{"formula": "MoCaSr2O6", "sg": "P21/c, No. 14", "xc": "HSE06", "calculated smallest direct gap [eV]": 3.83, "calculated E_g (with SOC) [eV]": 3.78, "lab value": "band gap 2.7 eV (powder, diffuse reflectance), optical gap 2.7 eV (at room temperature, from the onset of optical absorption)"}
{"formula": "Hf3SnO2(AsO4)4", "sg": "Cm", "xc": "HSE06", "calculated smallest direct gap [eV]": 4.96, "calculated E_g (with SOC) [eV]": 4.85}
{"formula": "bismuth dioxide (BiO2)", "sg": "Pna21, No. 33", "xc": "HSE06", "calculated smallest direct gap [eV]": 2.32, "lab value": "BiO2 (monoclinic, C2/c): optical gap 2.0 eV (powder, UV-Vis diffuse reflectance)"}
{"formula": "TcP", "sg": "P213, No. 198", "case": "NSP calculation", "xc": "r2SCAN", "calculated smallest direct gap [eV]": 1.10}
{"formula": "Ca2Sr2BaSi2N6", "sg": "C2/c, No. 15", "xc": "HSE06", "calculated smallest direct gap [eV]": 2.92, "calculated E_g (with SOC) [eV]": 2.80}
{"formula": "silver sulfide (Ag2S)", "sg": "Cmcm, No. 63", "xc": "HSEsol", "calculated smallest direct gap [eV]": 2.00, "calculated E_g (with SOC) [eV]": 1.98, "ρ_calc [g cm⁻³]": 6.73, "lab value": "Ag2S (P21/c): density 7.3 g/cm³ (293 to 298 K); Ag2S (monoclinic, P21/c): band gap 1.0 eV; Ag2S (α, monoclinic): band gap 1.0 eV (298 K, approximate)"}
{"formula": "GdSnTaO6", "sg": "P21/c", "xc": "HSE06", "calculated smallest direct gap [eV]": 4.65}
{"formula": "Na3GaO(O2)2", "sg": "P-1", "xc": "HSE06", "calculated smallest direct gap [eV]": 4.62, "calculated E_g (with SOC) [eV]": 4.43}